Calculations on a two-dimensional crystal of PbSnI₆ (R3) (2L) with rev-vdW-DF2 yield an energy of cleavage of 0.21 J/m2.
Calculations on As substituting for S in KYS2 (R-3m) (12.5% As) with r2SCAN yield a total spin magnetic moment of the cell of 0.999 μB and a maximum local spin moment of 0.323 μB.
With PBE, we obtain for the (001) surface of Pd (Fm-3m) (5.9 Å film) an average nearest-neighbor distance ⟨dNN⟩ of 2.764 Å, a separation of the film's two opposite outermost atomic planes of 3.877 Å and a shortest interatomic distance of 2.764 Å.
With PET-OMAD-S (machine-learned potential), we obtain for Pb substituting for Sn in Cd6SnSb (P4/mmm) (1 in 4) a substitution energy E_sub of 0.16 eV.
In the lab, VOCl (Pmmn) shows a formation enthalpy of -609 kJ/mol (orthorhombic). With r2SCAN, we obtain for vanadium(III) oxide chloride (VOCl) (Pmmn) (remark: doubtful: it includes the strain energy of another functional's geometry) a formation energy of -2.21 eV per atom.
In the lab, La2S3 (Pnma) shows a volume of 25.78 Å³/atom (diffraction). Calculations on lanthanum(III) sulfide (La₂S₃) (Pnma) with LDA yield an average volume per atom of 23.6 Å^3/atom.
With PBE+D3(BJ), we obtain for a neutral In vacancy in InGa3Se2S2 (P3m1) (32-atom cell, from the pure elements) an E_f of 2.51 eV.
With r2SCAN, we obtain for Hf₃Co₂RuB₃ (Amm2) (remark: doubtful: it includes the strain energy of another functional's geometry) a formation energy referenced to the P-62m phases of HfRuB and HfCoB of 12.28 meV/atom.
With PBE, we obtain for substitutional aluminum on the ruthenium site in ruthenium oxide (RuO₂) (P4₂/mnm) (1 out of 8) a substitution energy E_sub of -4.22 eV.
With LDA, we obtain for the (110) surface plane of MgZnO₂ (P4/mmm) (6.4 Å slab) a CBM depth below vacuum of 3.54 eV.
In experiments on Ga0.75Al0.25As (alloy, F-43m), the band gap is 1.81 eV (film, 300 K, direct, reflectivity). Calculations on Ga₃AlAs₄ (P3m1) with HSE06+D3(BJ) yield a calculated band gap of 1.46 eV.
With PBEsol, we obtain for the (11-20) surface plane of Hg₂SeTe (R3m) (6.7 Å slab) a surface formation energy of 0.19 J/m2.
Calculations on a neutral barium vacancy defect in barium manganese arsenide (BaMn₂As₂) (I4/mmm) (supercell of 25 atoms) with PBE yield a density of states within about 0.4 eV of the Fermi energy of 0.380 states/eV per atom, a total spin magnetic moment of the cell of 0.000 μB and a maximum local spin moment of 3.609 μB.
Calculations on a neutral selenium vacancy defect (site 4 of 4) in TaSSe (P3m1) (supercell of 36 atoms) with vdW-DF yield a density of states within about 0.4 eV of the Fermi energy of 0.589 states/eV per atom.
With PBE, we obtain for substitutional carbon on the nitrogen site in aluminium nitride (AlN) (-0.5% equibiaxial strain parallel to (0001), C doping level 25%) (remark: doubtful) a total spin magnetic moment of the cell of 0.211 μB and a maximum local spin moment of 0.122 μB.
With PBEsol, we obtain for the (100) surface plane of C11b Cr₂Al (I4/mmm) (7.3 Å slab) (remark: doubtful) a density of states within about 0.2 eV of the Fermi energy of 1.243 states/eV per atom.
With HSE03, we obtain for the (10-10) surface of Sn3STe2 (P-3m1) (15.0 Å film) (remark: doubtful: the step to a band edge, which was taken from another method's bands, may not hold here) a calculated band gap of 0.17 eV.
Calculations on a two-dimensional crystal of HfTeS₂ (P2₁/m) (2L) with optB88-vdW yield a density of states within about 0.2 eV of the Fermi energy of 0.124 states/eV per atom.
Calculations on the (11-20) surface plane of In₂Ga₂P₃As (R3m) (4.1 Å slab) with PBE+D3 yield a calculated band gap of 1.87 eV.
Calculations on InGaTe₂ (P2/m) with PBE yield a density of states within about 0.4 eV of the Fermi energy of 0.445 states/eV per atom.
With rev-vdW-DF2, we obtain for a sheet of graphite (C) (P63/mmc) (2 layers) (remark: without LO-TO splitting) an ω_max(Γ) of 1571 cm-1.
With LDA, we obtain for AuP₂I (Pmma) a density of states within about 0.4 eV of the Fermi energy of 0.521 states/eV per atom.
With PBEsol, we obtain for a two-dimensional crystal of ZrSnSeS₃ (remark: doubtful: it includes the strain energy of another functional's geometry) a ΔE_mix vs. isostructural 2D ZrSnSe₄ and 2D ZrSnS₄ of -0.583 meV/atom.
With PBEsol, we obtain for a neutral germanium vacancy defect in SnSi₃Ge₄ (P-43m) (32 atoms per supercell, pure elements as reference) an E_f of 2.06 eV.